crystal, symmetry, system, functional, result, experiment
CaGa₄O₇, C2/c, +2% biaxial strain parallel to (001), DFT-PBE, atomic volume 14.4 Å3/atom, unstrained CaGa4O7 (C2/c): volume = 13.36 Å³/atom (diffraction)
Mg3CdZn4O8, Pm, -, DFT-PBE, orientationally averaged effective hole mass (harmonic average) 0.714 m_0, -
hexagonal zinc sulphide, -, -, AM05, calculated E_gap 2.25 eV, "band gap = 3.91 eV (2H, 2 K, gap at Gamma)"
Na₃H₆TaO₇, R3, -, DFT (LDA), CBM effective mass 0.54 m_0, -